First-principles data

PBEsol run on CdP2O6 (#162) finished: shear modulus (Hill average) = 89.82 GPa, Young's modulus (Hill average) = 231.0 GPa, elastic constant C11 = 439.4 GPa, elastic constant C12 = 151.6 GPa, elastic constant C13 = 82.94 GPa
PET-OMAD-S (machine-learned potential) run on hexagonal-diamond Ge (P63/mmc), at 1.5 GPa finished: shear modulus (Hill average) = 43.11 GPa, Young's modulus (Hill average) = 108.6 GPa, elastic constant C11 = 137.3 GPa, elastic constant C12 = 49.34 GPa, elastic constant C13 = 38.78 GPa, elastic constant C33 = 149.4 GPa; vs experiment: Ge (Fd-3m) at ambient pressure: shear modulus 55.3 GPa, Young's modulus 132 GPa
PET-OMat-S (machine-learned potential) run on K2CdCl4 (#139) finished: shear modulus (Hill average) = 7.64 GPa, Young's modulus (Hill average) = 20.34 GPa, elastic constant C11 = 37.11 GPa, elastic constant C12 = 7.57 GPa, elastic constant C13 = 13.92 GPa, elastic constant C33 = 36.34 GPa
PET-OMAD-S (machine-learned potential) run on hexagonal close-packed Os finished: shear modulus (Hill average) = 238.3 GPa, Young's modulus (Hill average) = 592.3 GPa, elastic constant C11 = 709.8 GPa, elastic constant C12 = 232.8 GPa, elastic constant C13 = 191.1 GPa, elastic constant C33 = 808.1 GPa; vs experiment: shear modulus 275.2 GPa (single crystal, Hill average of measured single-crystal constants), Young's modulus 620 GPa (hexagonal, 298 K), C11 749.5 GPa (single crystal, 300 K), C12 229.9 GPa (single crystal, 300 K), C13 217.8 GPa (single crystal, 300 K), C33 819.9 GPa (single crystal, 300 K)
SevenNet-0 (machine-learned potential) run on TaWMoAs3 (P3m1) finished: shear modulus (Hill average) = 47.86 GPa, Young's modulus (Hill average) = 131.1 GPa, elastic constant C11 = 198.6 GPa, elastic constant C12 = 143.6 GPa, elastic constant C13 = 137.6 GPa, elastic constant C33 = 282.2 GPa
PET-OMAD-S (machine-learned potential) run on Al3Ag (#123) finished: shear modulus (Hill average) = 34.82 GPa, Young's modulus (Hill average) = 92.56 GPa, elastic constant C11 = 140.6 GPa, elastic constant C12 = 73.79 GPa, elastic constant C13 = 56.08 GPa, elastic constant C33 = 158.6 GPa
PET-OMat-S+D3(BJ) (machine-learned potential) run on ScAlGaN3 (#156) finished: shear modulus (Hill average) = 139.4 GPa, Young's modulus (Hill average) = 348.0 GPa, elastic constant C11 = 457.0 GPa, elastic constant C12 = 138.6 GPa, elastic constant C13 = 98.54 GPa, elastic constant C33 = 487.5 GPa
PBEsol run on Hf2Ni2SnGe (P-4m2) finished: shear modulus (Hill average) = 86.90 GPa, Young's modulus (Hill average) = 218.1 GPa, highest zone-centre vibration of the computed cell = 260.3 cm⁻¹, energy of mixing from HfNiSn and HfNiGe in the F-43m structure = 26.03 meV/atom, Poisson's ratio (Hill average) = 0.255, longitudinal speed of sound in a polycrystal = 4.970 km/s
PBEsol run on ZnCdC2O6 (R-3) finished: shear modulus (Hill average) = 44.17 GPa, Young's modulus (Hill average) = 117.7 GPa, highest zone-centre vibration of the computed cell = 1395 cm⁻¹, energy of mixing from CdCO3 and ZnCO3 in the R-3c structure = -0.619 meV/atom, Poisson's ratio (Hill average) = 0.333, longitudinal speed of sound in a polycrystal = 6.072 km/s
PET-OMAD-S (machine-learned potential) run on Be5Co (F-43m) finished: shear modulus (Hill average) = 116.3 GPa, Young's modulus (Hill average) = 275.5 GPa, elastic constant C11 = 284.8 GPa, elastic constant C12 = 75.62 GPa, elastic constant C44 = 124.9 GPa, Poisson's ratio (Hill average) = 0.184
PET-OMAD-S (machine-learned potential) run on Ti2VCN2 (#107) finished: shear modulus (Hill average) = 166.3 GPa, Young's modulus (Hill average) = 414.0 GPa, elastic constant C11 = 490.2 GPa, elastic constant C12 = 200.0 GPa, elastic constant C13 = 130.2 GPa, elastic constant C33 = 530.2 GPa
WC run on RbYS2 (#166) finished: shear modulus (Hill average) = 29.17 GPa, Young's modulus (Hill average) = 72.33 GPa, elastic constant C11 = 91.67 GPa, elastic constant C12 = 24.87 GPa, elastic constant C13 = 25.32 GPa
PET-MAD-S 1.6 (machine-learned potential) run on CaLi (#221) finished: shear modulus (Hill average) = 10.19 GPa, Young's modulus (Hill average) = 25.35 GPa, elastic constant C11 = 26.28 GPa, elastic constant C12 = 11.60 GPa, elastic constant C44 = 12.70 GPa, Poisson's ratio (Hill average) = 0.244
PBEsol run on layered LiRhO2 (#166) finished: shear modulus (Hill average) = 51.24 GPa, Young's modulus (Hill average) = 136.1 GPa, elastic constant C11 = 260.7 GPa, elastic constant C12 = 122.8 GPa, elastic constant C13 = 76.70 GPa, elastic constant C33 = 163.8 GPa
PET-OMAD-S (machine-learned potential) run on AuCu3-type YSn3 (Pm-3m) finished: shear modulus (Hill average) = 9.10 GPa, Young's modulus (Hill average) = 25.98 GPa, elastic constant C11 = 61.04 GPa, elastic constant C12 = 59.83 GPa, elastic constant C44 = 27.46 GPa, highest zone-centre vibration of the computed cell = 151.7 cm⁻¹
PBEsol run on AlBN2 (R3m), +1.5% biaxial strain in the (0001) plane finished: shear modulus (Hill average) = 131.4 GPa, Young's modulus (Hill average) = 331.5 GPa, elastic constant C11 = 383.6 GPa, elastic constant C12 = 171.8 GPa, elastic constant C13 = 87.15 GPa